Simulation summary

PtTe in R$\bar{3}$m, (10$\bar{1}$1) facet, 10.1 Å slab by PBE (remark: doubtful) → density of states within about 0.2 eV of the Fermi energy 0.532 states/eV per atom
CdZnSe2 in R3m, (11-20) surface, 8.3 Å film by Stillinger-Weber (force field) → surface energy 0.83 J/m^2
AlMn$_{2}$Zn in P4/mmm, (110) facet, 3.8 Å slab by LDA (remark: doubtful: it includes the strain energy of another functional's geometry) → surface energy 2.16 J/m^2
Hg$_{3}$Li in P6$_{3}$/mmc, Ag$_\text{Li}$, +1.2% (0001) epitaxial strain, dopant fraction 1/6 by AM05 → density of states within about 0.4 eV of the Fermi energy 0.259 states/eV per atom
BRuSc in P31m, neutral Vac$_\text{Ru}$, calculated in a cell of 27 atoms by PBEsol → mean radial displacement of the defect's first coordination shell (positive outward) 0.022 Å, max. displacement of host atoms 0.306 Å
Cd5Hg2ZnSe8 in Cm by PBEsol → lattice constant a 15.81 Å, cell parameter along the b axis 4.264 Å, lattice parameter c 14.79 Å, interaxial angle β in the conventional cell 117.9 deg
Cs2Pb2Sn2O7 in P-3 by MACE-MPA-0 (machine-learned potential) → E$_{form}$ -1.58 eV/atom
Mo$_{2}$Si$_{6}$W in C222, (001) facet, 19.7 Å slab by PET-OMat-S+D3(BJ) (machine-learned potential) → surface energy 2.40 J/m^2
zinc germanium nitride (ZnGeN$_{2}$) in R3m, (11$\bar{2}$0) facet, 4.8 Å slab by PBE → E$_{vac}$ − E$_{CBM}$ 5.08 eV
ReTa in Cmmm, Hf$_\text{Ta}$, sublattice concentration 1/16 by LDA → lattice constant a 3.148 Å, cell parameter along the b axis 4.524 Å, lattice parameter c 4.401 Å, mean distance between the dopant and its 8 nearest neighbours 2.752 Å, ΔV/V (per-atom volumes) 0.354 %
Cd$_{4}$SeTe$_{3}$ in P6$_{3}$mc by PET-OMat-S (machine-learned potential) → average volume per atom 34.7 Å³/atom
argutite (germanium dioxide), (100) facet, 4.4 Å slab by HSE06@PBE → calculated E$_{g}$ 4.22 eV [experiment: bulk GeO2 (rutile, P42/mnm): band gap 4.68 eV (10 K, optical absorption)]
RhRu$_{3}$ in Pmmn, (010) facet, 6.5 Å slab by PBE → calculated E$_{g}$ 0.00 eV
Al$_{8}$MoTi$_{3}$ in Imm2, Ga$_\text{Al}$ (site 5 of 8), 12.5% Ga-doped by PBEsol → lattice constant a 3.883 Å, cell parameter along the b axis 3.922 Å, lattice parameter c 24.06 Å, mean distance between the dopant and its 12 nearest neighbours 2.797 Å, ΔV/V (per-atom volumes) -0.592 %
CSi$_{5}$ in P3m1, (11$\bar{2}$0) facet, 7.2 Å slab by PBE → E$_{vac}$ − E$_{F}$ 4.87 eV
cubic SrSnO3 in Pm-3m by PET-OMat-S (machine-learned potential) → K$_{0}$ 142 GPa